First-principles data

formula  symmetry  case  lab value  functional  remark  result
tetragonal CuCaSe<sub>2</sub>  P4/mmm  -  -  DFT-PBE  -  average DOS within approximately ±0.2 eV of the Fermi level 0.316 states/eV per atom; average v<sub>F</sub> 6.747 10⁵ m/s; directionally averaged bare plasma frequency 4.476 eV; Drude ħω_p (ab-plane component) 5.465 eV; Drude plasma frequency for light polarized along c 0.606 eV; directionally averaged resistivity–mean free path product 20.65 10⁻¹⁶ Ω m²
Li2NiIn  F-43m  -2.4% biaxial strain in the (111) plane  -  DFT-PBE  -  average DOS within approximately ±0.2 eV of the Fermi level 0.443 states/eV per atom; average v<sub>F</sub> 7.045 10⁵ m/s
monoclinic ordered TiSi<sub>0.75</sub>Ge<sub>0.25</sub>  P2/m  -  -  MS2  -  average DOS within approximately ±0.2 eV of the Fermi level 0.499 states/eV per atom
hexagonal MoTiS<sub>4</sub>  P-6m2  +1.5% uniaxial strain along [1-100], other dimensions held  -  PBE+D3(BJ)  doubtful: the average over energy may be far from the value at the Fermi level itself, and can even change the other way  average DOS within approximately ±0.2 eV of the Fermi level 0.210 states/eV per atom
MoSi2-type AlAu<sub>2</sub>  -  -3% uniaxial strain along [001], other dimensions held  -  DFT-PBEsol  -  average DOS within approximately ±0.2 eV of the Fermi level 0.247 states/eV per atom; average v<sub>F</sub> 11.27 10⁵ m/s; strain energy per atom 11.31 meV atom⁻¹; uniaxial normal stress (compression negative) -7.678 GPa
Hf3ZrC2N2  I4/mmm  -2.25% biaxial strain in the (001) plane, other dimensions held  -  DFT-r2SCAN  -  average DOS within approximately ±0.2 eV of the Fermi level 0.202 states/eV per atom; strain energy per atom 28.70 meV atom⁻¹; mean in-plane normal stress in the tension-positive convention -17.70 GPa
rutile-type CuF<sub>2</sub>  P4<sub>2</sub>/mnm  -  CuF2 (P21/c): ordered moment 0.75 μB (for Cu, at 1.9 K, by neutron diffraction, on a powder)  DFT (LDA)  -  average DOS within approximately ±0.2 eV of the Fermi level 1.015 states/eV per atom; largest single-site spin moment (m<sub>max</sub>) 0.000 Bohr magnetons
TaNF  P3m1  -  -  r²SCAN+rVV10  -  average DOS within approximately ±0.2 eV of the Fermi level 0.824 states/eV per atom; average v<sub>F</sub> 2.290 10⁵ m/s
In3Ga2Sb4As  R3m  -  -  DFT (LDA)  -  average DOS within approximately ±0.2 eV of the Fermi level 0.064 states/eV per atom
W2AuAl5  P4/mmm  +1.5% biaxial strain in the (001) plane, other dimensions held  -  optB88-vdW  doubtful  average DOS within approximately ±0.2 eV of the Fermi level 0.191 states/eV per atom
SnZrSe<sub>4</sub>  -  sheet  -  DFT-PBE  -  average DOS within approximately ±0.2 eV of the Fermi level 0.207 states/eV per atom
tetragonal Mg<sub>3</sub>Li<sub>2</sub>As<sub>2</sub>Te  P4/mmm  -  -  r²SCAN+D3(BJ)  -  average DOS within approximately ±0.2 eV of the Fermi level 0.236 states/eV per atom
orthorhombic AuInO  Cmme  -  -  DFT-PBE  -  average DOS within approximately ±0.2 eV of the Fermi level 0.089 states/eV per atom
orthorhombic NbZr<sub>3</sub>N<sub>4</sub>  Cmmm  +3.38% shear strain between [001] and [010]  -  DFT-PBE  -  average DOS within approximately ±0.2 eV of the Fermi level 0.379 states/eV per atom
fluorite-type CoSi2  Fm-3m  -0.75% biaxial strain in the (001) plane  -  LDA (VWN)  -  average DOS within approximately ±0.2 eV of the Fermi level 0.348 states/eV per atom; average v<sub>F</sub> 7.385 10⁵ m/s
trigonal CuLi<sub>2</sub>N  P3m1  -  -  DFT-PBE  -  average DOS within approximately ±0.2 eV of the Fermi level 0.100 states/eV per atom